[PBE+D3(BJ)] InTe [P63/mmc], -3.6% biaxial strain in the (0001) plane, other dimensions held: energy difference ΔE with respect to the unstrained lattice = 21.97 meV/atom, average in-plane stress (σxx + σyy)/2 (tensile > 0) = -2.863 GPa
[PET-OMat-S (machine-learned potential)] Ni2Co2Zr3Sr3 [Cm]: shear modulus (VRH average) = 20.99 GPa, VRH-averaged elastic modulus E = 53.55 GPa
[GLLB-SC] MgZn3O4 [Pm], +1.5% biaxial strain in the (010) plane: hole effective mass mh* harmonically averaged over directions = 0.893 m₀
[PET-MAD-S 1.6 (machine-learned potential)] SnNaP [P63mc]: heat of formation = -0.4 eV/atom
[PBE+D3(BJ)] PtHfSe4 [P-3m1]: density of states N(E) averaged over approximately EF ± 0.4 eV = 0.153 states/eV per atom
[PBEsol] ordered Hf1.5Zr0.5N [Amm2], -1.2% uniaxial strain along [001]: density of states N(E) averaged over approximately EF ± 0.2 eV = 0.436 states/eV per atom, energy difference ΔE with respect to the unstrained lattice = 2.326 meV/atom, stress along the uniaxial loading direction (positive for tension) = -4.054 GPa
[LDA] Ti2CN [P3m1], +2.4% uniaxial strain along [0001], other dimensions held: density of states N(E) averaged over approximately EF ± 0.4 eV = 0.324 states/eV per atom
[rSCAN] Co21Pt2B6 [Fm-3m]: magnetic moment per atom = 1.1 μB per atom
[PET-OMat-S (machine-learned potential)] PdZrSi2 [Pmn21]: min. optical phonon freq. at Γ (imag. as negative) = 95.71 cm-1
[PBEsol] cesium sodium indium chloride [Fm-3m] (remark: doubtful): hole effective mass mh* harmonically averaged over directions = 1.579 m₀
[WC] Fe2CoPt [Cmcm]: magnetic moment per atom = 1.8 μB per atom
[r2SCAN] ordered Ge0.25Si0.75 [R3m]: average volume per atom = 21 A^3/atom
[PBEsol] hcp magnesium: unit cell dimension a = 3.186 angstrom, lattice parameter c = 5.092 angstrom, density = 1.803 g/cm³, mean nearest-neighbour distance = 3.141 angstrom, minimum first-shell coordination distance d_min of Mg = 3.141 angstrom, maximum first-shell bond length around magnesium = 3.186 angstrom; vs experiment: a = 3.209, c = 5.21 Å (hcp, 298 K), density 1.738 g/cm³ (at STP)
[rSCAN] MoReS2Se2, sheet (remark: doubtful): E_vac − EF = 4.9 eV
[r2SCAN] Cd2MgS3 [P63mc], at 6 GPa: average volume per atom = 23 A^3/atom
[PBEsol] NiZnTi2O6 [R3], -2% uniaxial strain along [1-100] (remark: doubtful): electron effective mass = 2.61 m₀
[PBEsol+D3(BJ)] cubic gallium arsenide, -1.5% biaxial strain in the (110) plane: energy difference ΔE with respect to the unstrained lattice = 5.399 meV/atom, average in-plane stress (σxx + σyy)/2 (tensile > 0) = -2.502 GPa
[optB86b-vdW] Mn3Co3GaSn [P4mm]: heat of formation = 0.0 eV/atom
[PBEsol] In2SnGeO6 [R3]: average volume per atom = 13 A^3/atom
[r2SCAN] V3MoO8 [C2/m], +0.75% biaxial strain in the (001) plane: unit cell dimension a = 9.288 angstrom, unit cell dimension b = 5.812 angstrom, lattice parameter c = 4.563 angstrom, density = 5.081 g/cm³, mean nearest-neighbour distance = 1.935 angstrom, minimum first-shell coordination distance d_min of V = 1.929 angstrom
[PET-OMat-S (machine-learned potential)] W2Ta3C5 [R-3m], +3.6% shear strain between [1-100] and [11-20]: energy difference ΔE with respect to the unstrained lattice = 7.462 meV/atom, shear stress = 5.987 GPa
[PBEsol] Zn3CdMg2O6 [Cm], +1% biaxial strain in the (001) plane: energy difference ΔE with respect to the unstrained lattice = 0.579 meV/atom, average in-plane stress (σxx + σyy)/2 (tensile > 0) = 0.915 GPa
[LDA] brucite MgH2O2 [P-3m1]: C13 = 23.23 GPa, C33 = 112.8 GPa, C44 = 37.10 GPa, νH = 0.216; vs experiment: C13 12 GPa (brucite, trigonal, single crystal, 300 K, Brillouin scattering), C33 46.3 GPa (brucite, trigonal, single crystal, 300 K, Brillouin scattering), C44 21.7 GPa (brucite, trigonal, single crystal, 300 K, Brillouin scattering)
[GW (G0W0 from PBE)] cubic SrZrO3 [Pm-3m], at 2.5 GPa: calculated Eg = 4.9 eV